According to DFT (r2SCAN), tetragonal SrMgIn₈ [P4/m] has a degree of current spin polarization (negative when minority-spin dominated) of 0.0 %.

At the r²SCAN+rVV10 level, orthorhombic Cs₃LiAg₂Te₃ [Amm2] shows a static dielectric constant κ of 7.9.

According to r²SCAN+rVV10, LiSrBi2Br [I4/mmm] has a ρ of 6.83 g/cm3, an energy relative to competing phases of 40 meV/atom, a cohesive energy of 3.12 eV/atom and a DOS at EF of 0.24 per eV per atom.

At the r²SCAN, of the electrons alone, at long wavelengths level, ThCu2P2 [P-3m1] shows an optical index n of 4.570 and a n_max − n_min of 0.309.

At the time-dependent LDA level, monoclinic LiMgCl₃ [C2/m] shows a main EELS peak energy (TDDFT) of 19.9 eV.

At the r²SCAN+rVV10 level, monoclinic CsAg₂AuS₂ [C2/m] shows a highest Γ-point phonon frequency without LO–TO splitting of 349 cm-1, a position of the strongest Raman peak of 331 cm-1, an absolute Raman efficiency of the dominant line at wavenumbers greater than 50 cm⁻¹ of 372.4 10⁻⁹ per cm and steradian, a combined scattering efficiency of all Raman peaks above 50 cm⁻¹ (longitudinal optical phonons omitted) of 610.6 10⁻⁹ per cm and steradian and an area of the strongest Raman peak normalized to the total area above 50 cm⁻¹ (LO phonons omitted) of 61 %.

According to DFT (r2SCAN), rhombohedral BaYS₂ [R3̄m] has an enthalpy of formation of -2.33 eV/atom.

According to PET-OMat, quasi-harmonic to first order, on a structure that the potential relaxed and DFT didn't, NiCo2TeO6 [R-3] has a thermal expansion coefficient along the c axis at room temperature from a machine-learned potential of 7.0 ppm/°C.

According to r²SCAN+D4, TaNbNF7 [P21] has an enthalpy of formation of -3.04 eV/atom.

According to DFT (r2SCAN), rhombohedral ordered Rb₀.₅K₀.₅IO₃ [R3] has a magnetization M of 0.00 Bohr magnetons per atom.

At the DFT (r2SCAN) level, cubic Mn₃GeC [Pm3̄m] shows a magnetization M of 0.00 Bohr magnetons per atom.

At the hybrid DFT (HSE06) level, TlCuHfSe3 [Cmcm] shows an enthalpy of formation of -1.00 eV/atom.

At the DFT (r2SCAN) level, tetragonal ScCoC [P4₂/mmc] shows an enthalpy of formation of -0.38 eV/atom.

According to r²SCAN+rVV10, monoclinic selenium(II) chloride [C2] has a ρ of 3.07 g/cm3 and a cohesive energy of 2.09 eV/atom.

At the DFT (r2SCAN) level, Sr2AsCl [R-3m] shows a calculated Kane energy at the minimum direct band gap of 2.00 eV and a calculated optical absorption edge minus bandgap of 0.12 eV.

At the hybrid DFT (HSE06) level, rhombohedral Li₂Tm₃PS₄ [R3̄m] (remark: 4f levels left out) shows a calculated smallest direct gap of 2.39 eV.

At the r²SCAN, from the optical spectrum level, CaLu2Pd3 [P4/mmm] shows a conduction-electron plasma energy of 5.92 eV.

According to DFT (r2SCAN), hexagonal RbHg₃ [P6₃/mmc] has an enthalpy of formation of -0.24 eV/atom.

At the DFT (r2SCAN) level, tetragonal Ca₂Mg₂In [I4/mmm] shows an enthalpy of formation of -0.27 eV/atom.

At the DFT (LDA) level, tetragonal AcTe₂ [P4/nmm] shows a V/N of 32.5 Å^3/atom.

According to hybrid DFT (HSE06), tetragonal strontium metatantalate [P4/mmm] has a calculated bandgap energy of 3.65 eV. Experimentally, SrTa2O6 (orthorhombic, Pnma) has a band gap of 4.4 eV.

According to DFT (PBEsol), cubic RhIrGa₂ [Fm3̄m] has an enthalpy of formation of -0.56 eV/atom.

According to DFT (r2SCAN), rhombohedral Tl₆TeO₁₂ [R3̄] has an enthalpy of formation of -0.89 eV/atom.

At the DFT (r2SCAN) level, orthorhombic platinum(IV) fluoride [Fdd2] shows an enthalpy of formation of -1.44 eV/atom. As measured, it has a formation enthalpy of -681.2 kJ/mol (at 298 K, by solution calorimetry).